Task: estimate the vdW-DF2 result for Co2AlSi in No. 225 (-0.8% biaxial strain in the (110) plane).
Answer: net magnetic moment μ 0.3 μB per atom

Task: estimate the HSE06 result for BaCo2F6 in No. 162 (+2.4% uniaxial strain along [11-20], other dimensions held).
Answer: net magnetic moment μ 0.7 μB per atom

Q: What does PBEsol+SOC give for Mn2FeGa in F-43m (-2% biaxial strain in the (001) plane)?
A: The net magnetic moment μ is 1.4 μB per atom.
In the lab, unstrained Mn2FeGa (tetragonal Heusler (D0_22-type), I4/mmm) shows a saturation moment per atom of 0.1775 μB (5 K, magnetometry).

Q: What does optB86b-vdW give for Ta2Al3Co3 in No. 21?
A: The net magnetic moment μ is 0.2 μB per atom.

Task: estimate the TASK result for CuV2O4 in No. 227 (remark: not the ground state).
Answer: net magnetic moment μ 0.4 μB per atom

Task: estimate the r²SCAN+rVV10 result for Sr2CoZnO2Se2 in No. 156 (-0.5% uniaxial strain along [11-20]) (remark: not the ground state).
Answer: net magnetic moment μ 0.4 μB per atom

Q: What does TM give for Mn4Co4BiSb3 in No. 215 (on the lattice of Mn4Rh4BiSb3) (remark: doubtful)?
A: The net magnetic moment μ is 1.0 μB per atom.

Task: estimate the PBEsol+U result for Mn3HgTe4 in No. 1 (+3% uniaxial strain along [010]).
Answer: net magnetic moment μ 0.0 μB per atom

Q: What does PBEsol give for 1T-VSe2 (-0.8% biaxial strain in the (0001) plane)?
A: The net magnetic moment μ is 0.2 μB per atom.

Task: estimate the HSE06 result for MgVO3 in No. 63 (-3% uniaxial strain along [001], other dimensions held).
Answer: net magnetic moment μ 0.2 μB per atom

Q: What does r²SCAN+rVV10 give for AuCrS2 in No. 166 (+1% biaxial strain in the (10-10) plane)?
A: The net magnetic moment μ is 0.0 μB per atom.

Task: estimate the PBEsol result for NaTbO2 in No. 141 (-1% biaxial strain in the (001) plane).
Answer: net magnetic moment μ 1.5 μB per atom

Q: What does WC give for CoAu2In2 in P3m1?
A: The net magnetic moment μ is 0.2 μB per atom.

Task: estimate the HISS result for Au2CrO2 in No. 164 (-1% biaxial strain in the (0001) plane) (remark: doubtful: the k-mesh, or the interpolation on it, may be too coarse).
Answer: net magnetic moment μ 0.6 μB per atom

Q: What does PBEsol give for CoMoF6 in No. 148 (remark: not the ground state)?
A: The net magnetic moment μ is 0.6 μB per atom.

Q: What does TASK give for SrFe2S4 in No. 87 (on the lattice of BaFe2S4)?
A: The net magnetic moment μ is 0.0 μB per atom.

Task: estimate the WC result for ScMnCuPt in F-43m.
Answer: net magnetic moment μ 1.0 μB per atom

Task: estimate the PBEsol result for Fe2NiPd in No. 65.
Answer: net magnetic moment μ 1.6 μB per atom

Task: estimate the PBEsol result for L12 Ni3Co in Pm-3m (+2.4% biaxial strain in the (001) plane, other dimensions held).
Answer: net magnetic moment μ 0.9 μB per atom
Experiment gives unstrained Co0.25Ni0.75 (alloy, Fm-3m) a saturation moment per atom of 0.89 μB.

Task: estimate the WC result for BaVZnF6 in No. 149.
Answer: net magnetic moment μ 0.3 μB per atom

Q: What does HSE12s give for FeO in No. 36 (on the lattice of MnO) (remark: doubtful: it relaxed to a cell whose proportions differ from the given one's by over 8%)?
A: The net magnetic moment μ is 0.0 μB per atom.

Q: What does r2SCAN give for FeIr5 in No. 65 (+1.2% uniaxial strain along [100])?
A: The net magnetic moment μ is 0.0 μB per atom.

Task: estimate the PBEsol result for TaCo2Ga in Fm-3m (-2.4% biaxial strain in the (001) plane).
Answer: net magnetic moment μ 0.4 μB per atom

Q: What does PBEsol+SOC give for η-Mn3N2 in No. 139 (+3% biaxial strain in the (001) plane)?
A: The net magnetic moment μ is 0.0 μB per atom.